Calculated properties

r2SCAN+D3(BJ) run on PbHgS2 in R3m, at 4.5 GPa finished: cell parameter a = 3.874 Å, unit-cell parameter c = 20.37 Å, crystal density = 8.880 g cm⁻³, average distance from each atom to its closest neighbor = 2.756 Å, d_min(S–first shell) = 2.697 Å, longest S bond length in the first coordination shell = 2.915 Å
PBE run on ordered LiTa0.5Nb0.5O3 in No. 146 finished: cell parameter a = 5.250 Å, unit-cell parameter c = 14.45 Å, crystal density = 5.541 g cm⁻³, average distance from each atom to its closest neighbor = 1.960 Å
r2SCAN+D3(BJ) run on NbMoS3Se in No. 156, 1 GPa finished: cell parameter a = 3.269 Å, unit-cell parameter c = 12.25 Å, crystal density = 5.330 g cm⁻³, average distance from each atom to its closest neighbor = 2.453 Å, d_min(Se–first shell) = 2.571 Å, longest Se bond length in the first coordination shell = 2.571 Å
PBE run on K2PtC2 in No. 164 finished: cell parameter a = 5.188 Å, unit-cell parameter c = 5.224 Å, crystal density = 4.055 g cm⁻³, average distance from each atom to its closest neighbor = 2.122 Å, d_min(Pt–first shell) = 1.974 Å, longest Pt bond length in the first coordination shell = 1.974 Å [measured: a = 5.123 Å (298 K, neutron powder diffraction)]
LDA run on GeSi2N4 in R3m, +2.4% biaxial strain in the (11-20) plane finished: cell parameter a = 5.641 Å, unit-cell parameter c = 14.00 Å, crystal density = 4.852 g cm⁻³, average distance from each atom to its closest neighbor = 1.857 Å, d_min(N–first shell) = 1.795 Å, longest N bond length in the first coordination shell = 1.994 Å
PBE+D3(BJ) run on orthorhombic silicon disulfide in No. 72, -2.25% [010] uniaxial strain finished: cell parameter a = 5.485 Å, lattice parameter b = 9.331 Å, unit-cell parameter c = 5.525 Å, crystal density = 2.166 g cm⁻³, average distance from each atom to its closest neighbor = 2.140 Å, d_min(Si–first shell) = 2.140 Å [measured: SiS2 (Ibam): a = 5.564 Å (structure determination, on the paper's own axes); unstrained SiS2 (orthorhombic, Ibam): density 2.02 g/cm³]
PBE+U run on AgPbCr2F9 in No. 15 finished: cell parameter a = 7.598 Å, lattice parameter b = 12.52 Å, unit-cell parameter c = 7.737 Å, conventional unit-cell parameter β = 94.50 degrees
r2SCAN run on α-germanium telluride finished: cell parameter a = 4.187 Å, unit-cell parameter c = 11.03 Å, crystal density = 5.956 g cm⁻³, average distance from each atom to its closest neighbor = 2.814 Å, d_min(Ge–first shell) = 2.814 Å, longest Ge bond length in the first coordination shell = 3.292 Å [measured: a = 4.173, c = 10.691 Å (300 K, diffraction), density 6.14 g/cm³]
PBE run on Hf2CoNi2Si4 in No. 44, 6 GPa finished: cell parameter a = 3.931 Å, lattice parameter b = 6.817 Å, unit-cell parameter c = 9.535 Å, crystal density = 8.392 g cm⁻³, average distance from each atom to its closest neighbor = 2.393 Å, d_min(Ni–first shell) = 2.331 Å
PBE run on ordered Mg0.5Zn0.5WO4 in No. 3, (001)-plane biaxial strain: +1% finished: cell parameter a = 4.785 Å, lattice parameter b = 5.838 Å, unit-cell parameter c = 4.947 Å, crystal density = 7.034 g cm⁻³, average distance from each atom to its closest neighbor = 1.893 Å, d_min(W–first shell) = 1.809 Å
PBE run on Pt6ZnSn in No. 123, +2.4% [001] uniaxial strain finished: cell parameter a = 5.600 Å, unit-cell parameter c = 4.093 Å, crystal density = 17.52 g cm⁻³, average distance from each atom to its closest neighbor = 2.775 Å, d_min(Sn–first shell) = 2.800 Å, longest Sn bond length in the first coordination shell = 2.872 Å
PBEsol run on tin (Sn) in No. 129, +1% [001] uniaxial strain finished: cell parameter a = 4.094 Å, unit-cell parameter c = 3.135 Å, crystal density = 7.505 g cm⁻³, average distance from each atom to its closest neighbor = 3.129 Å, d_min(Sn–first shell) = 3.129 Å, longest Sn bond length in the first coordination shell = 3.135 Å [measured: unstrained Sn (I41/amd): density 7304 kg/m³ (293 K)]
PBEsol run on In6P5As in No. 6, (001)-plane biaxial strain: +2% finished: cell parameter a = 7.384 Å, lattice parameter b = 4.267 Å, unit-cell parameter c = 10.12 Å, crystal density = 4.786 g cm⁻³, average distance from each atom to its closest neighbor = 2.561 Å, d_min(In–first shell) = 2.547 Å
PBE run on PrFe2Co2Ge2 in Pnnm finished: cell parameter a = 6.758 Å, lattice parameter b = 7.863 Å, unit-cell parameter c = 4.034 Å
rev-vdW-DF2 run on Sr2Pb2O3S in No. 42, (001)-plane biaxial strain: -0.8% finished: cell parameter a = 7.626 Å, lattice parameter b = 10.42 Å, unit-cell parameter c = 8.500 Å, crystal density = 6.587 g cm⁻³, average distance from each atom to its closest neighbor = 2.451 Å, d_min(S–first shell) = 2.839 Å
PBEsol run on ordered Cs0.5Rb0.5Cl in No. 164, (0001)-plane biaxial strain: +2% finished: cell parameter a = 4.716 Å, unit-cell parameter c = 8.069 Å, crystal density = 3.091 g cm⁻³, average distance from each atom to its closest neighbor = 3.358 Å, d_min(Rb–first shell) = 3.327 Å, longest Rb bond length in the first coordination shell = 3.327 Å